First-principles data

Zn2GeS4 (space group I-4, no. 82) / r²SCAN / bulk modulus 51 GPa
tetradymite (Bi2Te2S) (space group R-3m) / r2SCAN+rVV10 / bulk modulus 30 GPa
RhGa15Ge4Sb8Te4 (space group Cm, no. 8) / r2SCAN+rVV10 / bulk modulus 56 GPa
Ca3HgN (space group Pm-3m, no. 221) / GGA-PBEsol / bulk modulus 53 GPa
Th6MnTl2 (space group P-62m, no. 189) / r²SCAN / bulk modulus 60 GPa
Cs2CaCl4 (space group I4/mmm, no. 139) / r²SCAN / bulk modulus 20 GPa
Ba2TeBr2 (space group P-3m1, no. 164) / r²SCAN / bulk modulus 28 GPa
NdMgHg (space group P-62m, no. 189) / r²SCAN / bulk modulus 58 GPa
K2Cd6Sn3 (space group P-62m, no. 189) / r2SCAN+rVV10 / bulk modulus 34 GPa
Zr4AlN2 (space group Cmcm) / GGA-PBEsol / bulk modulus 171 GPa
TlIn5Se7 (space group P2_1/m, no. 11) / r2SCAN+rVV10 / bulk modulus 42 GPa
La3Ir2B2N3 (space group I4/mmm, no. 139) / GGA-PBEsol / bulk modulus 180 GPa
As2P2S7 (space group P2_1/c, no. 14) / r2SCAN+rVV10 / bulk modulus 12 GPa
chalcopyrite AgGaSe2 (space group I-42d) / r2SCAN+rVV10 / bulk modulus 60 GPa; vs expt.: bulk modulus 65 GPa (chalcopyrite)
InNbO4 (space group C2/m, no. 12) / r²SCAN / bulk modulus 165 GPa; vs expt.: InNbO4 (P2/c): bulk modulus 179 GPa (powder, synchrotron X-ray diffraction under pressure)
NaInGeSe4 (space group I-4, no. 82) / r2SCAN+rVV10 / bulk modulus 23 GPa